Simulation summary

Within MEAM (force field), VPt3 (space group Pm-3m) (+1% uniaxial strain along [111]) is found to have a lowest optical phonon frequency at Γ (imaginary shown as negative) of 123.1 cm⁻¹.
Within LAK, rhombohedral potassium niobate (space group #160) ((0001)-plane biaxial strain: +2%) is found to have a strain energy of 8.001 meV/atom and a half-trace of the in-plane stress tensor (compression negative) of 4.923 GPa.
rhombohedral Al<sub>4</sub>Ga<sub>3</sub>Sb<sub>7</sub> (space group #160) was studied in OFR2 (remark: doubtful: it includes the strain energy of another functional's geometry), where its heat of formation equals -0.20 eV/atom.
Within PBEsol+DMFT, tetragonal ZnPd<sub>2</sub>Ta (space group #123) is found to have a computed electronic band gap of 0.00 eV.
Within evGW0@PBEsol, cubic PbZr<sub>3</sub>Sr<sub>4</sub>O<sub>12</sub> (space group #229) is found to have a computed electronic band gap of 4.14 eV.
tetragonal Li<sub>2</sub>IBr (space group #122) was studied in vdW-DF-cx, where its Debye temperature from elastic wave velocities equals 132.9 K.
trigonal AlGeTe<sub>3</sub> (space group #162) was studied in rev-vdW-DF2, where its conduction-band effective mass equals 0.09 m₀.
monoclinic calcium peroxide (space group #15) was studied in hybrid DFT (HSE06), where its computed electronic band gap equals 5.30 eV.
CdHg4Se4Te (space group Cm) was studied in MACE-MPA-0 (machine-learned potential), where its bulk modulus equals 38 GPa.
hexagonal boron nitride (ε_[1-100] = +2.4%, uniaxial) was studied in GW (G0W0@HSE06), where its computed direct band gap equals 6.756 eV. When BN (hexagonal (layered), P63/mmc) is measured, the smallest direct gap is 6.42 eV (film, 300 K, photocurrent excitation spectroscopy).
Within DFT (PBEsol), trigonal NbTiSiC (space group #164) is found to have a resistivity ρ at 300 K of 16.8 μΩ-cm.
SrZrSi2O7 (space group C2) (+1% biaxial strain in the (001) plane) was studied in DFT (PBEsol), where its lowest optical phonon frequency at Γ (imaginary shown as negative) equals 49.25 cm⁻¹, its ⟨ε<sub>∞</sub>⟩ equals 3.431 and its polarization-averaged long-wavelength refractive index equals 1.852.
rhombohedral Au<sub>2</sub>K<sub>6</sub>SeS<sub>3</sub> (space group #146) was studied in DFT (r2SCAN), where its ⟨ε<sub>∞</sub>⟩ equals 3.379, its polarization-averaged long-wavelength refractive index equals 1.838 and its signed birefringence (n<sub>ε</sub> − n<sub>ω</sub>) equals 0.329.
Within r²SCAN+D3(BJ)-ATM, orthorhombic Zn<sub>2</sub>LiNaK<sub>2</sub>Te<sub>4</sub> (space group #21) is found to have a V/N of 29.3 Å³/atom.
ScAlN2 (space group R3m) was studied in DFT (r2SCAN), where its lattice parameter a equals 3.259 Å, its c-axis length equals 16.25 Å, its crystal density equals 3.331 g/cm^3, its mean nearest-neighbor separation equals 1.948 Å, its shortest N nearest-neighbour distance equals 1.887 Å and its distance from nitrogen to the furthest atom in its first coordination sphere equals 2.143 Å.
Within DFT (r2SCAN), tetragonal NbHf<sub>2</sub>YO<sub>8</sub> (space group #82) is found to have a conduction-band effective mass of 2.20 m₀.
Within DFT (r2SCAN), cubic Cu<sub>7</sub>Pd (space group #225) (remark: without LO-TO splitting) is found to have a highest-frequency Γ mode without LO–TO splitting of 273 cm⁻¹.
triclinic SnGe<sub>3</sub>O<sub>4</sub> (space group #1) ((001)-plane biaxial strain: +0.75%) was studied in rVV10, where its computed direct band gap equals 2.008 eV.
monoclinic TiTa<sub>3</sub>Nb<sub>4</sub>Si<sub>4</sub> (space group #12) was studied in r²SCAN+SOC, where its density of states within about 0.4 eV of the Fermi energy equals 0.519 states/eV per atom.
tetragonal CaLi<sub>2</sub>OS (space group #123) was studied in hybrid DFT (HSE06), where its computed direct band gap equals 4.295 eV.
tetragonal AlNi<sub>2</sub>Sc (space group #123) was studied in hybrid DFT (HSE06), where its density of states within about 0.2 eV of the Fermi energy equals 0.405 states/eV per atom and its average v<sub>F</sub> equals 6.505 10⁵ m/s.
Within DFT (PBEsol), hexagonal tantalum diarsenide (space group #181) (remark: without LO-TO splitting) is found to have a highest-frequency Γ mode without LO–TO splitting of 214 cm⁻¹. When TaAs2 (monoclinic, C2/m) is measured, the highest zone-centre phonon is 286.3 cm⁻¹ (single crystal, 10 K, polarized Raman scattering).
orthorhombic LaCN<sub>2</sub>F (space group #63) was studied in PET-OMAD-S (machine-learned potential), where its shear modulus (VRH average) equals 29.64 GPa, its Hill-averaged Young's modulus equals 80.08 GPa, its ν (Hill average) equals 0.351, its polycrystalline longitudinal sound velocity equals 5.102 km s⁻¹, its speed of sound (shear waves, polycrystal) equals 2.446 km s⁻¹ and its Debye temperature from elastic wave velocities equals 345.9 K.
tetragonal Pd<sub>5</sub>ZnV<sub>2</sub> (space group #139) was studied in SevenNet-l3i5 (machine-learned potential) (remark: without LO-TO splitting), where its highest-frequency Γ mode without LO–TO splitting equals 249 cm⁻¹.
Within DFT (r2SCAN), cubic tungsten triselenide (space group #204) ((001) biaxial strain, ε<sub>∥</sub> = -3%, ε<sub>⊥</sub> = 0) is found to have a strain energy of 28.88 meV/atom and a half-trace of the in-plane stress tensor (compression negative) of -7.609 GPa.
rhombohedral rubidium hexachlorozirconate (space group #148) was studied in DFT (r2SCAN), where its computed electronic band gap equals 4.08 eV.
Within DFT (PBEsol), monoclinic GaY<sub>5</sub>N<sub>6</sub> (space group #10) is found to have a V/N of 13.6 Å³/atom.
rhombohedral CdNiBa<sub>2</sub> (space group #160) was studied in DFT (PBEsol), where its Debye temperature from elastic wave velocities equals 91.17 K.
Within r²SCAN+rVV10, cubic InCo<sub>2</sub>Hf (space group #225) is found to have a heat of formation of -0.29 eV/atom.
Within LAK, triclinic NbTiSi<sub>4</sub> (space group #2) is found to have a density of states within about 0.4 eV of the Fermi energy of 0.382 states/eV per atom.
cubic Ba2BiTaO6 (space group Fm-3m) was studied in DFT (PBEsol), where its V/N equals 15.7 Å³/atom.
Within DFT (PBEsol), monoclinic AlIn<sub>2</sub>P<sub>3</sub> (space group #8) is found to have a mean distance between the P site and its first-shell neighbors of 2.874 Å.